{"compound": "gadolinium hexaboride (GdB6)", "space_group": "Pm-3m", "method": "vdW-DF-cx", "site-resolved spin magnetic moment of Gd [Bohr magnetons]": 6.78, "lab value": "ordered moment = 6.9 μB (for Gd, by neutron diffraction)"}
{"compound": "GdAg2", "space_group": "I4/mmm", "method": "r2SCAN+D3", "site-resolved spin magnetic moment of Gd [Bohr magnetons]": 7.14}
{"compound": "cubic Laves phase GdPt2", "method": "DFT-PBEsol", "site-resolved spin magnetic moment of Gd [Bohr magnetons]": 6.93}
{"compound": "B1 gadolinium nitride", "method": "HSE06+D3", "site-resolved spin magnetic moment of Gd [Bohr magnetons]": 6.93, "lab value": "GdN (Fm-3m): ordered moment = 7 μB (film, 79.4 nm, for Gd, SQUID saturation magnetisation)"}
{"compound": "hcp gadolinium", "method": "vdW-DF3-opt2", "site-resolved spin magnetic moment of Gd [Bohr magnetons]": 7.21, "lab value": "ordered moment = 6.44 μB (single crystal, for Gd, local 4f moment by spin density integration, below saturation at unstated measurement temperature, excludes conduction electron polarization, polarized neutron diffraction)"}
{"compound": "gadolinium monosilicide (GdSi)", "space_group": "Pnma", "method": "RPBE", "site-resolved spin magnetic moment of Gd [Bohr magnetons]": 7.05}
{"compound": "GdCd4O(BO3)3", "space_group": "Cm", "method": "rVV10", "site-resolved spin magnetic moment of Gd [Bohr magnetons]": 6.78}
{"compound": "Gd(NO3)(OH)2", "space_group": "P21", "method": "DFT-r2SCAN", "site-resolved spin magnetic moment of Gd [Bohr magnetons]": 6.80}
{"compound": "GdScO3", "space_group": "Pnma", "method": "DFT-PBE", "site-resolved spin magnetic moment of Gd [Bohr magnetons]": 6.79}
{"compound": "gadolinium manganite (GdMnO3)", "space_group": "Pnma", "method": "BLYP", "site-resolved spin magnetic moment of Gd [Bohr magnetons]": 6.80, "site-resolved spin magnetic moment of Mn [Bohr magnetons]": 3.03}
{"compound": "GdAl2", "space_group": "Fd-3m", "method": "DFT-r2SCAN", "site-resolved spin magnetic moment of Gd [Bohr magnetons]": 7.33}
{"compound": "gadolinium cuprate (Gd2CuO4)", "space_group": "I4/mmm", "method": "r2SCAN+U", "site-resolved spin magnetic moment of Gd [Bohr magnetons]": 6.85, "site-resolved spin magnetic moment of Cu [Bohr magnetons]": 0.56}
{"compound": "GdFe3(BO3)4", "space_group": "R32", "method": "AM05", "site-resolved spin magnetic moment of Gd [Bohr magnetons]": 6.81, "site-resolved spin magnetic moment of Fe [Bohr magnetons]": 3.74}
{"compound": "K3GdF6", "space_group": "P21/c", "method": "revPBE", "site-resolved spin magnetic moment of Gd [Bohr magnetons]": 6.79}
{"compound": "CsCl-type GdRh", "method": "optB88-vdW", "site-resolved spin magnetic moment of Gd [Bohr magnetons]": 6.95, "site-resolved spin magnetic moment of Rh [Bohr magnetons]": 0.07}
{"compound": "GdAs", "space_group": "Fm-3m", "method": "vdW-DF-cx", "site-resolved spin magnetic moment of Gd [Bohr magnetons]": 6.94}
{"compound": "tetragonal gadolinium dicarbide", "method": "PBE+D3", "site-resolved spin magnetic moment of Gd [Bohr magnetons]": 6.81}
{"compound": "C15 GdFe2", "method": "RPBE", "site-resolved spin magnetic moment of Gd [Bohr magnetons]": 7.39, "site-resolved spin magnetic moment of Fe [Bohr magnetons]": 2.33}
{"compound": "GdPd3", "space_group": "Pm-3m", "method": "HSE06+D3", "site-resolved spin magnetic moment of Gd [Bohr magnetons]": 7.02}
{"compound": "CsGdCdSe3", "space_group": "Cmcm", "method": "rev-vdW-DF2", "site-resolved spin magnetic moment of Gd [Bohr magnetons]": 6.88}
{"compound": "GdPd", "space_group": "Cmcm", "method": "rev-vdW-DF2", "site-resolved spin magnetic moment of Gd [Bohr magnetons]": 6.96}
{"compound": "Gd211 (BaGd2CuO5)", "space_group": "Pnma", "method": "DFT-HSE06", "site-resolved spin magnetic moment of Gd [Bohr magnetons]": 6.88, "site-resolved spin magnetic moment of Cu [Bohr magnetons]": 0.71}
{"compound": "orthorhombic gadolinium orthoferrite", "method": "vdW-DF3-opt2", "site-resolved spin magnetic moment of Gd [Bohr magnetons]": 6.78, "site-resolved spin magnetic moment of Fe [Bohr magnetons]": 3.48}
{"compound": "GdIn3", "space_group": "Pm-3m", "method": "DFT-r2SCAN", "site-resolved spin magnetic moment of Gd [Bohr magnetons]": 7.19}